Relaxed structures from a DFT study of Ba on Pb's site in Pb2ZrTiO6 (R3m)

They can include metastable forms and reference structures, such as a clean host or a free molecule. Learned potentials proposed many of the starting structures, and made any amorphous part.

A periodic cell (BaO36Pb11Ti6Zr6), relaxed in r2SCAN with forces of up to 0.26 eV/Å left:
60
Lattice="5.7339 -6.621 -4.7477 -2.867 8.2762 -4.7477 5.7339 6.621 4.7477" pbc="T T T"
O 4.271 2.514 -7.545
Ti 2.82 1.627 -6.295
O 5.626 -1.643 -5.289
O 4.346 0.873 -5.308
O 2.987 3.326 -5.277
O 1.455 5.816 -5.303
O 4.346 5.799 -5.271
O 7.211 5.838 -5.311
Pb 5.551 3.243 -4.856
Pb 2.94 -1.644 -4.81
Zr 5.785 -0.02 -3.889
Zr 2.787 4.938 -3.881
Zr 8.513 4.95 -3.867
O 4.143 -0.776 -2.886
O 5.594 1.761 -2.865
O 4.389 4.178 -2.87
O 2.995 6.724 -2.87
O 4.239 9.097 -2.861
O 7.232 -0.877 -2.816
O 1.323 4.089 -2.814
O 7.079 4.071 -2.805
O 8.718 6.698 -2.801
O 1.563 9.049 -2.849
O 7.285 9.122 -2.783
Pb 5.878 -3.449 -2.478
Pb 3.042 1.57 -2.499
Pb 8.704 1.628 -2.459
Pb 5.499 6.495 -2.531
Pb -0.21 6.566 -2.482
Ti 2.913 -1.676 -1.501
Ti 8.605 -1.669 -1.502
Ti 0.041 3.316 -1.496
Ti 5.772 3.291 -1.506
Ti 2.827 8.271 -1.494
O 2.851 0.01 -0.56
O 4.265 2.515 -0.571
O 10.004 2.488 -0.567
O 4.324 7.47 -0.577
O 8.621 0.008 -0.544
O 1.362 2.493 -0.489
O 7.11 2.455 -0.522
O 5.661 4.963 -0.544
O 1.48 7.456 -0.501
O 7.243 7.464 -0.474
O 2.963 9.935 -0.546
O 4.341 12.407 -0.537
Pb 5.598 9.908 -0.053
Pb 5.825 0.008 -0.039
Pb 2.967 4.928 -0.044
Zr 5.775 6.622 0.808
Zr 2.917 1.631 0.869
Zr 8.65 1.655 0.889
O 2.858 3.427 1.877
O 8.569 3.445 1.871
O 4.203 5.818 1.893
O 5.611 8.355 1.924
O 4.372 10.754 1.865
O 7.161 5.746 1.968
Pb 5.856 3.283 2.294
Ba 5.763 6.607 4.388

A periodic cell (BaO36Pb11Ti6Zr6, charge +2), relaxed in r2SCAN with forces of up to 0.24 eV/Å left:
60
Lattice="5.7339 -6.621 -4.7477 -2.867 8.2762 -4.7477 5.7339 6.621 4.7477" pbc="T T T"
O 3.109 0.174 -7.553
Ti 2.729 1.563 -6.208
O 4.471 1.03 -5.387
O 3.044 3.332 -5.383
O 5.635 -1.637 -5.3
O 1.412 5.841 -5.19
O 4.304 5.854 -5.236
O 7.174 5.86 -5.216
Pb 5.612 3.255 -4.852
Pb 3.109 8.068 -4.857
O 6.831 -4.875 -3.855
Zr 5.708 -0.012 -3.897
Zr 2.779 4.843 -3.859
Zr 8.54 5.014 -3.853
O 5.78 1.764 -2.861
O 4.442 4.131 -2.909
O 7.179 -0.94 -2.836
O 4.118 -0.759 -2.837
O 3.037 6.656 -2.83
O 4.177 9.139 -2.84
O 7.131 4.157 -2.749
O 1.416 8.91 -2.675
O 7.284 9.057 -2.73
O 1.467 3.974 -2.622
Pb 5.496 6.401 -2.568
Pb 5.63 -3.253 -2.457
Pb 2.953 1.544 -2.513
Pb 8.539 1.5 -2.483
Pb -0.075 6.558 -2.467
Ti -0.15 3.346 -1.595
Ti 8.606 -1.77 -1.534
Ti 5.829 3.295 -1.515
Ti 2.844 8.252 -1.475
Ti 2.884 -1.645 -1.426
O 4.327 2.471 -0.615
O 4.411 7.537 -0.568
O 2.798 0.017 -0.513
O 8.503 0.021 -0.535
O 10.057 2.466 -0.508
O 7.183 2.563 -0.476
O 5.666 4.967 -0.547
O 2.975 9.911 -0.48
O 4.313 12.385 -0.528
O 1.415 2.496 -0.364
O 1.602 7.313 -0.439
O 7.316 7.408 -0.35
Pb 2.786 4.99 -0.093
Pb 5.499 9.794 -0.145
Pb 8.547 4.859 -0.031
Zr 3.191 1.689 0.813
Zr 5.695 6.575 0.833
Zr 8.658 1.593 0.906
O 8.599 3.404 1.925
O 4.135 5.876 1.94
O 5.693 8.341 1.942
O 4.426 10.75 1.886
O 3.011 3.394 1.955
O 7.13 5.683 1.978
Pb 5.959 3.26 2.292
Ba 5.682 6.559 4.298

A periodic cell (BaO36Pb11Ti6Zr6, charge +4), relaxed in r2SCAN with forces of up to 0.10 eV/Å left:
60
Lattice="5.7339 -6.621 -4.7477 -2.867 8.2762 -4.7477 5.7339 6.621 4.7477" pbc="T T T"
O 3.185 0.139 -7.546
Ti 2.712 1.537 -6.244
O 2.892 3.431 -5.581
O 5.451 -1.627 -5.361
O 4.441 1.103 -5.345
O 4.337 5.712 -5.289
O 1.565 5.972 -5.28
O 7.21 5.92 -5.206
Pb 5.672 3.284 -4.841
Pb 3.063 8.174 -4.816
Zr 5.67 0.013 -3.934
Zr 8.563 4.993 -3.862
Zr 2.821 4.894 -3.805
O 6.653 -4.563 -3.691
O 3.465 -3.241 -2.851
O 6.892 -1.386 -2.89
O 4.362 3.95 -2.928
O 4.067 -0.62 -2.83
O 5.876 1.701 -2.798
O 3.088 6.661 -2.81
O 7.211 8.835 -2.813
O 4.215 9.211 -2.783
O 1.4 4.068 -2.664
O 7.097 4.194 -2.741
O 1.428 8.89 -2.716
Pb 3.02 1.616 -2.566
Pb 8.604 1.597 -2.523
Pb 5.555 6.496 -2.517
Pb -0.051 6.556 -2.484
Pb 5.63 -3.098 -2.251
Ti -0.159 3.342 -1.628
Ti 8.653 -1.772 -1.507
Ti 2.836 -1.567 -1.457
Ti 5.839 3.3 -1.489
Ti 2.847 8.255 -1.443
O 8.43 -0.015 -0.572
O 4.322 2.391 -0.574
O 10.028 2.382 -0.614
O 5.545 4.964 -0.562
O 4.422 7.586 -0.519
O 2.841 9.91 -0.49
O 4.423 12.287 -0.541
O 2.685 -0.003 -0.441
O 7.181 2.638 -0.385
O 1.612 7.258 -0.41
O 7.307 7.356 -0.384
O 1.354 2.635 -0.228
Pb 5.542 9.815 -0.205
Pb 8.64 4.853 -0.082
Pb 2.833 4.968 -0.104
Zr 3.122 1.695 0.847
Zr 8.68 1.568 0.876
Zr 5.715 6.567 0.867
O 4.361 10.596 1.83
O 4.033 5.914 1.909
O 3.2 3.364 1.987
O 7.128 5.517 1.976
O 5.833 8.286 1.986
Pb 5.832 3.206 2.259
Ba 5.706 6.618 4.323

A periodic cell (BaO36Pb11Ti6Zr6, charge +3, atomic moments summing to 0.9 μB), relaxed in r2SCAN with forces of up to 0.17 eV/Å left:
60
Lattice="5.7339 -6.621 -4.7477 -2.867 8.2762 -4.7477 5.7339 6.621 4.7477" pbc="T T T"
O 3.141 0.161 -7.554
Ti 2.723 1.553 -6.214
O 4.46 1.061 -5.371
O 2.959 3.362 -5.441
O 5.521 -1.639 -5.318
O 4.327 5.78 -5.263
O 1.471 5.899 -5.232
O 7.202 5.883 -5.228
Pb 5.629 3.267 -4.842
Pb 3.099 8.11 -4.828
Zr 5.72 -0.015 -3.911
Zr 8.539 5.011 -3.857
O 6.754 -4.693 -3.817
Zr 2.797 4.86 -3.835
O 7.098 -1.129 -2.861
O 4.39 4.02 -2.91
O 3.088 -3.221 -2.82
O 4.112 -0.699 -2.824
O 5.821 1.727 -2.835
O 3.068 6.652 -2.823
O 7.266 8.97 -2.774
O 4.196 9.149 -2.817
O 7.101 4.177 -2.749
O 1.427 8.888 -2.701
O 1.419 4.041 -2.641
Pb 3.029 1.575 -2.548
Pb 8.582 1.557 -2.489
Pb 5.511 6.457 -2.541
Pb -0.067 6.557 -2.465
Pb 5.592 -3.161 -2.347
Ti -0.158 3.346 -1.626
Ti 8.612 -1.763 -1.529
Ti 5.838 3.301 -1.503
Ti 2.848 8.248 -1.46
Ti 2.842 -1.608 -1.444
O 8.472 0 -0.56
O 4.339 2.407 -0.6
O 10.039 2.423 -0.558
O 5.586 4.962 -0.554
O 2.726 0.014 -0.471
O 7.191 2.592 -0.451
O 4.419 7.557 -0.544
O 2.908 9.91 -0.494
O 4.359 12.339 -0.524
O 1.601 7.282 -0.441
O 7.308 7.37 -0.376
O 1.405 2.583 -0.318
Pb 5.501 9.818 -0.184
Pb 2.847 4.986 -0.085
Pb 8.607 4.851 -0.048
Zr 3.171 1.682 0.827
Zr 8.66 1.591 0.902
Zr 5.716 6.579 0.858
O 4.105 5.897 1.928
O 4.377 10.671 1.858
O 3.143 3.37 1.964
O 7.124 5.598 1.984
O 5.765 8.323 1.965
Pb 5.868 3.253 2.293
Ba 5.689 6.588 4.307

A periodic cell (BaO36Pb11Ti6Zr6), relaxed in r2SCAN:
60
Lattice="5.7339 -6.621 -4.7477 -2.867 8.2762 -4.7477 5.7339 6.621 4.7477" pbc="T T T"
O 4.215 2.45 -7.592
Ti 2.874 1.654 -6.263
O 5.719 -1.638 -5.328
O 4.279 0.846 -5.266
O 2.864 3.298 -5.275
O 1.432 5.773 -5.321
O 4.308 5.783 -5.301
O 7.163 5.789 -5.305
Pb 5.762 3.329 -4.784
Zr 5.767 -0.022 -3.878
Zr 2.869 5 -3.873
Zr 8.605 4.973 -3.869
O 7.254 -0.897 -2.853
O 4.212 -0.849 -2.865
O 5.716 1.752 -2.876
O 1.359 4.089 -2.859
O 4.369 4.082 -2.86
O 7.091 4.087 -2.863
O 2.858 6.739 -2.865
O 8.608 6.729 -2.859
O 1.51 9.059 -2.852
O 4.212 9.062 -2.86
O 7.246 9.054 -2.852
Ba 2.871 1.643 -2.723
Pb 5.753 -3.339 -2.434
Pb 8.612 1.689 -2.43
Pb 5.747 6.637 -2.43
Pb 0.009 6.667 -2.449
Ti 8.603 -1.658 -1.496
Ti 2.867 -1.646 -1.494
Ti 0.016 3.307 -1.498
Ti 5.722 3.303 -1.5
Ti 2.865 8.288 -1.504
O 8.601 0.001 -0.565
O 7.172 2.477 -0.575
O 10.029 2.478 -0.57
O 5.74 4.98 -0.58
O 1.434 7.455 -0.563
O 4.302 7.459 -0.57
O 2.857 9.94 -0.564
O 4.304 12.394 -0.572
O 2.861 -0.047 -0.503
O 1.395 2.508 -0.51
O 4.341 2.504 -0.505
O 7.195 7.462 -0.519
Pb 0.013 0.024 -0.033
Pb 5.725 0.038 -0.035
Pb 2.866 4.933 -0.03
Pb 8.611 4.94 -0.034
Pb 5.713 9.96 -0.038
Zr 2.871 1.655 0.847
Zr 8.6 1.655 0.876
Zr 5.705 6.607 0.869
O 2.865 3.403 1.89
O 8.605 3.413 1.866
O 4.216 5.726 1.893
O 7.247 5.76 1.884
O 5.751 8.374 1.874
O 4.374 10.697 1.88
Pb 5.724 3.315 2.303

A periodic cell (BaO36Pb11Ti6Zr6, charge +2), relaxed in r2SCAN:
60
Lattice="5.7339 -6.621 -4.7477 -2.867 8.2762 -4.7477 5.7339 6.621 4.7477" pbc="T T T"
O 4.226 2.509 -7.579
O 1.561 2.547 -7.518
Ti 2.936 1.686 -6.257
O 5.762 -1.618 -5.263
O 4.295 0.823 -5.296
O 1.386 5.804 -5.321
O 7.238 5.827 -5.298
O 2.97 3.316 -5.232
O 4.463 5.832 -5.155
Pb 5.975 3.177 -5.045
Pb 3.028 -1.691 -4.778
Zr 2.861 5.152 -4.186
Zr 8.642 4.909 -3.853
Zr 5.793 -0.001 -3.844
O 4.217 -0.832 -2.877
O 5.593 1.912 -2.923
O -1.187 4.209 -2.87
O 6.926 4.232 -2.894
O 8.551 6.741 -2.88
O 2.832 6.799 -2.895
Ba 2.83 1.557 -2.767
O 1.49 4.134 -2.797
O 4.211 9.146 -2.824
O 1.517 9.161 -2.811
Pb 5.809 -3.55 -2.702
O 7.257 -0.692 -2.684
Pb 8.757 1.372 -2.523
Pb -0.008 6.565 -2.453
Pb 5.981 6.577 -2.536
O 2.941 4.072 -2.412
Ti 2.897 8.204 -1.571
Ti 2.829 -1.654 -1.518
Ti 8.685 -1.694 -1.502
Ti 5.874 3.212 -1.469
Ti -0.026 3.26 -1.468
O 5.583 4.982 -0.67
O 2.861 -0.037 -0.5
O 8.749 0.024 -0.51
O 7.191 2.442 -0.544
O 4.375 2.509 -0.522
O 1.407 2.559 -0.49
O 10.061 2.575 -0.473
O 7.193 7.492 -0.53
O 1.421 7.554 -0.524
O 4.301 7.557 -0.512
O 2.866 9.962 -0.519
O 4.278 12.445 -0.547
Pb 5.612 9.742 -0.183
Pb 5.736 0.123 -0.075
Pb 2.89 4.896 -0.085
Zr 2.904 1.648 0.798
Zr 5.748 6.542 0.792
Zr 8.651 1.623 0.89
O 2.812 3.446 1.916
O 8.597 3.43 1.864
O 7.23 5.74 1.882
O 4.229 5.833 1.928
O 5.713 8.38 1.879
Pb 5.811 3.212 2.277
Pb 5.783 6.472 4.609

A periodic cell (BaO36Pb11Ti6Zr6, charge +4), relaxed in r2SCAN with forces of up to 0.13 eV/Å left:
60
Lattice="5.7339 -6.621 -4.7477 -2.867 8.2762 -4.7477 5.7339 6.621 4.7477" pbc="T T T"
O 4.391 2.348 -7.478
O 1.666 2.618 -7.531
Ti 2.93 1.756 -6.259
O 7.163 5.663 -5.384
O 4.155 0.602 -5.282
O 1.393 5.647 -5.332
O 4.373 5.824 -5.34
O 6.24 -1.742 -5.126
O 3.035 3.202 -5.055
Pb 5.99 3.279 -5.032
Pb 2.931 -1.651 -4.838
Zr 2.877 5.153 -4.154
Zr 5.747 0.111 -3.948
Zr 8.674 4.893 -3.83
O 5.602 1.904 -2.95
O 2.716 6.875 -3.02
O 4.356 -0.951 -2.876
O 7.418 -0.57 -2.886
O 6.973 4.181 -2.852
O 8.433 6.727 -2.916
Pb 5.576 -3.206 -2.781
Ba 2.85 1.615 -2.756
O 1.625 9.328 -2.817
O 1.612 4.122 -2.676
O -1.201 4.277 -2.718
Pb 8.782 1.529 -2.568
Pb -0.049 6.717 -2.596
Pb 5.997 6.532 -2.538
O 4.442 9.004 -2.528
O 2.942 4.271 -2.074
Ti 2.833 8.25 -1.665
Ti 2.787 -1.694 -1.531
Ti 8.694 -1.614 -1.472
Ti 0.005 3.25 -1.463
Ti 5.885 3.19 -1.419
O 1.251 7.615 -0.677
O 1.362 2.265 -0.566
O 4.418 2.37 -0.563
O 5.611 4.894 -0.584
O 7.043 7.518 -0.592
O 8.829 -0.019 -0.47
O 7.205 2.386 -0.488
O 4.296 12.43 -0.528
O 3.061 -0.128 -0.442
O 10.095 2.654 -0.408
O 3.894 7.076 -0.414
O 2.946 9.846 -0.401
Pb 5.516 0.098 -0.277
Pb 5.627 9.861 -0.323
Pb 2.789 5.192 0.056
Zr 2.847 1.687 0.758
Zr 5.749 6.568 0.802
Zr 8.617 1.602 0.928
O 2.837 3.612 1.577
O 5.638 8.402 1.826
O 8.63 3.396 1.908
O 7.3 5.789 1.885
O 4.304 5.745 1.964
Pb 5.677 3.289 2.218
Pb 5.728 6.563 4.652

A periodic cell (BaO36Pb11Ti6Zr6, charge +3, atomic moments summing to 0.9 μB), relaxed in r2SCAN with forces of up to 0.21 eV/Å left:
60
Lattice="5.7339 -6.621 -4.7477 -2.867 8.2762 -4.7477 5.7339 6.621 4.7477" pbc="T T T"
O 4.344 2.351 -7.509
O 1.622 2.574 -7.534
Ti 2.934 1.751 -6.246
O 1.457 5.77 -5.376
O 4.234 0.702 -5.287
O 7.235 5.797 -5.336
O 5.86 -1.71 -5.195
O 4.474 5.786 -5.194
O 2.995 3.236 -5.083
Pb 6 3.245 -5.018
Pb 3.028 -1.617 -4.839
Zr 2.879 5.152 -4.184
Zr 5.81 0.052 -3.901
Zr 8.661 4.911 -3.852
O 3.007 -3.194 -2.89
O 4.308 -0.873 -2.879
O 5.62 1.907 -2.933
O 6.918 4.236 -2.885
O 8.492 6.723 -2.891
O 2.82 6.813 -2.937
O 1.577 9.218 -2.866
Pb 5.498 -3.22 -2.76
O 7.315 -0.718 -2.778
Ba 2.861 1.563 -2.754
O -1.226 4.183 -2.816
O 1.5 4.159 -2.747
O 4.294 9.155 -2.685
Pb 8.815 1.441 -2.541
Pb 6.004 6.553 -2.546
Pb -0.067 6.697 -2.51
O 2.855 4.142 -2.259
Ti 2.903 8.193 -1.615
Ti 2.778 -1.67 -1.522
Ti 8.678 -1.664 -1.472
Ti -0.033 3.256 -1.459
Ti 5.88 3.203 -1.446
O 5.554 4.959 -0.643
O 1.368 7.548 -0.607
O 7.156 7.481 -0.554
O 3 -0.083 -0.474
O 8.798 0.002 -0.5
O 1.402 2.433 -0.528
O 7.205 2.449 -0.51
O 4.391 2.457 -0.549
O 10.069 2.53 -0.483
O 4.223 7.498 -0.464
O 2.826 9.944 -0.495
O 4.33 12.419 -0.518
Pb 5.517 0.121 -0.176
Pb 5.566 9.712 -0.243
Pb 2.907 4.993 0.038
Zr 2.819 1.68 0.799
Zr 5.774 6.551 0.785
Zr 8.61 1.606 0.895
O 2.925 3.484 1.826
O 7.289 5.747 1.883
O 4.235 5.839 1.909
O 5.714 8.375 1.854
Pb 5.674 3.148 2.241
Pb 5.696 6.536 4.664

A periodic cell (BaO36Pb11Ti6Zr6, charge +4), relaxed in r2SCAN with forces of up to 0.18 eV/Å left:
60
Lattice="5.7339 -6.621 -4.7477 -2.867 8.2762 -4.7477 5.7339 6.621 4.7477" pbc="T T T"
O 3.088 0.176 -7.62
O 4.4 2.652 -7.202
Ti 2.996 1.563 -6.329
O 2.579 3.33 -5.255
O 4.304 5.808 -5.261
O 5.753 -1.9 -5.057
O 4.237 0.836 -5.094
O 7.209 6.088 -5.055
O 1.317 6.135 -4.968
Pb 5.833 3.137 -4.845
Zr 2.833 4.968 -3.962
Zr 8.672 4.974 -3.958
Zr 5.712 -0.161 -3.94
O 7.422 9.052 -3.06
O 0.226 1.848 -2.98
O 1.505 8.788 -2.963
O 7.395 -0.778 -2.803
Ba 2.891 1.654 -2.791
O 5.931 1.757 -2.828
O 4.383 4.042 -2.82
Pb 5.716 -3.658 -2.715
O 3.184 -3.332 -2.734
O 7.172 4.301 -2.729
Pb 0.156 6.606 -2.697
Pb 8.456 1.56 -2.642
O 1.45 4.227 -2.588
Pb 5.692 6.399 -2.641
O 3.044 6.578 -2.63
O 4.301 9.095 -2.636
O 4.334 -0.666 -2.448
Ti 2.914 -1.832 -1.744
Ti -0.103 3.303 -1.662
Ti 8.47 -1.671 -1.54
Ti 5.647 3.237 -1.525
Ti 2.91 8.289 -1.534
O 10.221 2.128 -0.644
Pb 2.766 5.168 -0.589
O 7.162 7.449 -0.63
O 4.306 12.571 -0.615
O 1.558 0.796 -0.5
O 4.372 2.293 -0.518
O 7.253 2.637 -0.473
O 5.681 4.929 -0.478
Pb 8.314 4.922 -0.511
O 1.408 7.342 -0.544
O 2.662 9.948 -0.531
Pb 5.653 -0.12 -0.355
O 8.539 -0.015 -0.446
O 1.439 2.264 -0.414
Pb 10.926 -0.102 -0.263
O 4.197 7.493 -0.326
Pb 5.84 9.721 -0.312
Zr 8.459 1.611 0.812
Zr 5.759 6.653 0.806
Zr 2.987 1.751 1.061
O 7.401 5.659 1.765
O 4.372 10.726 1.994
O 3.168 3.451 2.06
Pb 5.724 3.583 2.213
O 4.581 5.945 2.36

A periodic cell (BaO36Pb11Ti6Zr6, charge +2), relaxed in HSE06 with forces of up to 0.16 eV/Å left:
60
Lattice="5.7339 -6.621 -4.7477 -2.867 8.2762 -4.7477 5.7339 6.621 4.7477" pbc="T T T"
O 4.222 2.516 -7.596
Ti 2.937 1.694 -6.245
O 5.752 -1.618 -5.278
O 4.298 0.856 -5.307
O 2.953 3.32 -5.263
O 1.369 5.82 -5.323
O 7.224 5.828 -5.313
O 4.45 5.825 -5.189
Pb 5.993 3.165 -4.999
Pb 3.014 -1.696 -4.739
Zr 2.849 5.167 -4.194
Zr 5.791 -0.012 -3.83
Zr 8.647 4.906 -3.849
O 4.206 -0.81 -2.891
O 5.614 1.905 -2.922
O -1.207 4.191 -2.878
O 6.941 4.232 -2.904
O 8.56 6.73 -2.885
O 2.833 6.808 -2.909
Ba 2.843 1.568 -2.751
O 1.507 4.138 -2.806
O 4.21 9.148 -2.836
O 1.519 9.155 -2.839
O 7.303 9.158 -2.796
Pb 5.821 -3.572 -2.683
O 7.27 -0.703 -2.729
Pb 8.75 1.344 -2.499
Pb 6.005 6.566 -2.499
O 2.922 4.083 -2.441
Pb -0.016 6.566 -2.425
Pb 2.946 11.492 -2.438
Ti 2.903 8.193 -1.564
Ti 8.684 -1.703 -1.491
Ti 2.823 -1.643 -1.502
Ti 5.886 3.207 -1.453
Ti -0.036 3.259 -1.448
O 5.62 4.98 -0.667
O 4.275 12.455 -0.563
O 2.841 -0.035 -0.513
O 8.728 0.018 -0.526
O 4.389 2.524 -0.525
O 7.188 2.455 -0.543
O 1.386 2.563 -0.493
O 10.071 2.562 -0.484
O 7.199 7.5 -0.537
O 1.418 7.555 -0.544
O 4.298 7.552 -0.532
O 2.862 9.954 -0.533
Pb 2.898 4.886 -0.066
Pb 5.602 9.745 -0.144
Pb 2.924 14.751 -0.097
Pb 5.73 0.138 -0.029
Zr 2.907 1.651 0.801
Zr 5.748 6.541 0.811
Zr 8.652 1.624 0.901
O 2.82 3.435 1.901
O 8.594 3.426 1.854
O 4.226 5.836 1.916
O 7.232 5.75 1.872
O 5.72 8.376 1.86

A periodic cell (BaO36Pb11Ti6Zr6), relaxed in HSE06 with forces of up to 0.20 eV/Å left:
60
Lattice="5.7339 -6.621 -4.7477 -2.867 8.2762 -4.7477 5.7339 6.621 4.7477" pbc="T T T"
O 4.215 2.442 -7.616
Ti 2.875 1.655 -6.249
O 5.719 -1.643 -5.33
O 4.274 0.851 -5.289
O 2.866 3.288 -5.293
O 1.429 5.779 -5.329
O 4.313 5.786 -5.314
O 7.158 5.794 -5.317
Pb -0.015 3.338 -4.754
Pb 5.76 3.328 -4.756
Zr 5.762 -0.015 -3.867
Zr 2.869 4.996 -3.868
Zr 8.605 4.971 -3.863
O 7.252 -0.896 -2.872
O 4.206 -0.849 -2.882
O 5.712 1.753 -2.887
O 1.358 4.084 -2.876
O 4.369 4.082 -2.875
O 7.085 4.088 -2.886
O 2.857 6.733 -2.878
O 8.606 6.728 -2.875
O 1.509 9.053 -2.871
O 4.209 9.062 -2.881
O 7.248 9.053 -2.874
Ba 2.868 1.654 -2.697
Pb 5.756 -3.33 -2.402
Pb 8.611 1.701 -2.389
Pb 5.746 6.635 -2.404
Pb 0.018 6.656 -2.418
Ti 8.604 -1.655 -1.478
Ti 2.869 -1.647 -1.466
Ti 0.018 3.314 -1.475
Ti 5.723 3.308 -1.478
Ti 2.869 8.283 -1.486
O 8.6 -0.008 -0.575
O 7.167 2.484 -0.583
O 10.032 2.483 -0.582
O 5.737 4.98 -0.589
O 1.439 7.454 -0.575
O 4.298 7.459 -0.578
O 2.858 9.928 -0.578
O 4.305 12.395 -0.581
O 2.859 -0.055 -0.514
O 1.385 2.514 -0.52
O 4.348 2.508 -0.518
O 7.196 7.463 -0.542
Pb 0.012 0.022 -0.011
Pb 5.727 0.037 -0.008
Pb 2.869 4.922 0.001
Pb 8.61 4.94 -0.004
Zr 2.873 1.657 0.85
Zr 8.601 1.654 0.881
Zr 5.713 6.609 0.881
O 2.863 3.4 1.874
O 8.602 3.411 1.852
O 4.214 5.729 1.872
O 7.251 5.761 1.872
O 5.752 8.372 1.865
O 4.373 10.695 1.86
Pb 5.728 3.321 2.333

A periodic cell (BaO36Pb11Ti6Zr6, charge +1, net moment 1 μB), relaxed in HSE06 with forces of up to 0.16 eV/Å left:
60
Lattice="5.7339 -6.621 -4.7477 -2.867 8.2762 -4.7477 5.7339 6.621 4.7477" pbc="T T T"
O 4.182 2.46 -7.619
Ti 2.885 1.669 -6.231
O 5.641 -1.654 -5.328
O 4.273 0.844 -5.289
O 2.876 3.274 -5.254
O 1.434 5.757 -5.301
O 4.329 5.777 -5.301
O 7.168 5.83 -5.313
Pb 3.08 -1.69 -4.874
Pb 5.803 3.337 -4.767
Pb 0.049 3.429 -4.783
Zr 5.774 -0.001 -3.859
Zr 2.922 5.012 -3.855
Zr 8.63 4.976 -3.892
O 7.21 -0.936 -2.854
O 4.175 -0.84 -2.891
O 5.722 1.757 -2.884
O 1.348 4.108 -2.871
O 7.089 4.115 -2.877
O 2.876 6.75 -2.879
O 8.571 6.718 -2.874
O 1.458 8.997 -2.872
O 4.157 9.149 -2.883
O 4.37 4.081 -2.831
O 7.207 9.056 -2.843
Ba 2.878 1.659 -2.735
Pb 5.892 6.606 -2.461
Pb 5.965 -3.339 -2.44
Pb 8.59 1.786 -2.416
Pb 0.083 6.697 -2.434
Ti 2.956 -1.694 -1.459
Ti 8.641 -1.616 -1.477
Ti 0.036 3.302 -1.495
Ti 5.721 3.323 -1.466
Ti 2.855 8.295 -1.51
O 2.788 -0.072 -0.559
O 7.166 2.484 -0.601
O 10.004 2.524 -0.563
O 1.434 7.427 -0.578
O 4.28 7.505 -0.582
O 2.779 9.928 -0.59
O 4.354 12.314 -0.564
O 8.57 -0.004 -0.537
O 1.384 2.541 -0.515
O 4.349 2.501 -0.503
O 5.75 4.982 -0.544
O 7.199 7.448 -0.52
Pb 0.009 0.014 0
Pb 5.808 0.053 -0.025
Pb 2.851 4.889 0.002
Zr 2.885 1.628 0.828
Zr 5.587 6.69 0.779
Zr 8.612 1.686 0.888
O 8.499 3.49 1.818
O 2.816 3.368 1.879
O 4.168 5.747 1.857
O 5.796 8.313 1.919
O 4.34 10.618 1.858
O 7.155 5.761 1.993
Pb 5.786 3.289 2.307

A periodic cell (BaO36Pb11Ti6Zr6, charge +4), relaxed in HSE06:
60
Lattice="5.7339 -6.621 -4.7477 -2.867 8.2762 -4.7477 5.7339 6.621 4.7477" pbc="T T T"
O 4.368 2.37 -7.506
O 1.653 2.594 -7.542
Ti 2.935 1.78 -6.245
O 7.15 5.665 -5.403
O 4.367 5.82 -5.356
O 4.163 0.655 -5.286
O 1.398 5.675 -5.342
O 4.387 -3.985 -5.173
O 6.234 -1.728 -5.145
O 3 3.211 -5.085
Pb 6.007 3.271 -4.996
Pb 2.922 -1.667 -4.796
Zr 2.869 5.181 -4.147
Zr 5.738 0.124 -3.933
Zr 8.687 4.881 -3.819
O 5.61 1.905 -2.95
O 2.692 6.892 -3.039
O 4.352 -0.941 -2.899
O 7.416 -0.559 -2.911
O 6.999 4.165 -2.864
O 8.452 6.71 -2.923
Pb 5.556 -3.192 -2.751
Ba 2.85 1.634 -2.76
O 1.61 9.316 -2.828
O 1.636 4.119 -2.687
O -1.201 4.252 -2.743
Pb -0.074 6.728 -2.563
Pb 8.806 1.514 -2.532
Pb 6.043 6.511 -2.492
O 4.427 9.002 -2.537
O 2.925 4.304 -2.08
Ti 2.817 8.252 -1.669
Ti 2.777 -1.69 -1.509
Ti 8.697 -1.6 -1.448
Ti 0.012 3.244 -1.45
Ti 5.911 3.182 -1.395
O 1.244 7.631 -0.689
O 1.366 2.274 -0.594
O 4.445 2.363 -0.569
O 5.721 4.875 -0.571
O 7.039 7.521 -0.59
O 3.041 -0.118 -0.458
O 8.812 -0.027 -0.472
O 7.221 2.382 -0.49
O 4.305 12.427 -0.542
O 3.855 6.991 -0.443
O 2.947 9.833 -0.419
Pb 5.51 0.107 -0.258
Pb 5.634 9.839 -0.281
Pb 2.729 5.202 0.05
Zr 2.842 1.694 0.745
Zr 5.751 6.544 0.824
Zr 8.609 1.592 0.952
O 2.829 3.627 1.509
O 5.639 8.394 1.797
O 8.642 3.397 1.897
O 7.307 5.788 1.883
O 4.303 5.748 1.975
Pb 5.668 3.282 2.249
Pb 5.735 6.569 4.702
